PBE+D3 predicts that 2H-WSe2 (remark: the highest of several in any direction) has a LO phonon at Γ of 304 cm⁻¹.

PBE+D3 predicts that KBO2 [R-3c, rhombohedral] has a lattice constant a of 12.808 Å and a lattice constant c of 7.239 Å. Measurements on it find a = 12.76, c = 7.34 Å (X-ray diffraction).

r²SCAN predicts that rocksalt RbF has a static dielectric constant of 6.1. As measured, it has a static permittivity of 6.5 (table mostly at 300 K).

HSE06 predicts that L12 Ni3Si has a volume of 10.4 Å³/atom.

revPBE+D3 predicts that euclase (BeAlSiO4(OH)) has a static dielectric constant of 6.8. Experimentally, BeAlSiO4(OH) (P21/c) has a static permittivity of 6.64 (a mean over directions, by parallel-plate capacitance, on a single crystal).

PBE+U predicts that gallium molybdenum sulfide (GaMo4S8) [F-43m, cubic] has a net magnetic moment of 0.38 μB/atom.

vdW-DF3-opt2 gives corundum-type V2O3 an elastic constant C33 of 412 GPa, an elastic constant C44 of 158 GPa and an elastic constant C66 of 100 GPa. Experimentally, it has a C33 of 336 GPa (high-temperature metallic phase, 273 K) and a C44 of 80 GPa (trigonal, single crystal, 293 K, ultrasonic).

G0W0 and the Bethe-Salpeter equation, for the lowest exciton, which may be dark or indirect predicts that Tl2BiP2S7 [C2/c, monoclinic] (structure from r2SCAN with the rVV10 vdW correction) (remark: estimated for the indirect exciton, with the direct one at 2.98 eV) has a calculated optical gap of 2.89 eV.

r²SCAN gives cubic Rb2TeBr6 a cohesive energy of 2.49 eV per atom.

SCAN gives diopside (CaMgSi2O6) [C2/c] a lattice constant a of 9.727 Å, a lattice constant b of 8.875 Å, a lattice constant c of 5.245 Å and a cell angle β of 106.02 degrees. In the lab, it shows a = 9.743, b = 8.923, c = 5.251 Å (on the paper's own axes).

B3LYP gives rhodochrosite (MnCO3) [R-3c, rhombohedral] an elastic constant C33 of 121 GPa, an elastic constant C44 of 38.3 GPa and an elastic constant C66 of 58.2 GPa. Experiment gives it a C33 of 133 GPa (Brillouin scattering), a C44 of 44.5 GPa (Brillouin scattering) and a C66 of 66 GPa (Brillouin scattering).

r2SCAN+rVV10 predicts that alpha-Gd has a bulk modulus of 39 GPa. Experimentally, Gd (P63/mmc) has a bulk modulus of 38.3 GPa (298 K, isothermal).